Computed values

DFT-LDA gives ordered Ta0.5Nb1.5AsBi [#25] (+4.5% uniaxial strain along [001], other dimensions held) an energy relative to the unstrained cell of 22.07 meV/atom and a uniaxial stress, positive in tension of 7.696 GPa.
r2SCAN meta-GGA gives YGe3 [#63] (-1% biaxial strain in the (001) plane) a density of states within about 0.2 eV of the Fermi level of 0.290 states/eV per atom, an energy relative to the unstrained cell of 2.056 meV/atom and a mean in-plane stress, positive in tension of -1.592 GPa.
DFT (PBE) gives rock salt zirconium nitride (+1% uniaxial strain along [001]) a calculated band gap of 0.00 eV. When unstrained ZrN (Fm-3m) is measured, the band gap is 0 eV (a metal, no gap).
DFT (PBEsol) predicts that W3CoSi8 [#71] has a density of 8.853 g/cm³, a mean distance to the nearest neighbour of 2.537 Å, a lattice constant a of 4.510 Å, a lattice constant b of 7.722 Å, a lattice constant c of 8.995 Å and a mean distance from the Co site to its 10 nearest neighbours of 2.552 Å.
WC gives WTaSe3Te [#156] a density of states within about 0.2 eV of the Fermi level of 0.473 states/eV per atom.
PBEsol+D3(BJ) gives cubic barium fluoride a volume of 18.9 Å³/atom. Experimentally, it has a volume of 19.86 Å³/atom (diffraction).
r2SCAN+D3(BJ) gives In4Te2SeS [P3m1] (remark: doubtful: it includes the strain energy of another functional's geometry) a formation energy of -0.55 eV/atom.
HSE06 hybrid DFT predicts that GeC3O8 [C2] (on the lattice of SiC3O8) has a calculated smallest direct gap of 6.497 eV.
Stillinger-Weber (force field) gives CdZn5S5Te [#156] an elastic constant C44 of 24.06 GPa, a Poisson's ratio (Hill average) of 0.353, a longitudinal speed of sound in a polycrystal of 5.561 km/s, a transverse speed of sound in a polycrystal of 2.651 km/s and an elastic Debye temperature of 316.7 K.
rev-vdW-DF2 predicts that IrNi3Si8 [#166] (-2.4% biaxial strain in the (0001) plane) has a density of states within about 0.4 eV of the Fermi level of 0.265 states/eV per atom.
DFT-LDA gives Mg2AsI [R3m] (-3% biaxial strain in the (0001) plane) an energy relative to the unstrained cell of 16.00 meV/atom and a mean in-plane stress, positive in tension of -2.946 GPa.
r2SCAN meta-GGA predicts that HfSnSi2O8 [#3] has a mean electron effective mass of 0.49 m_e.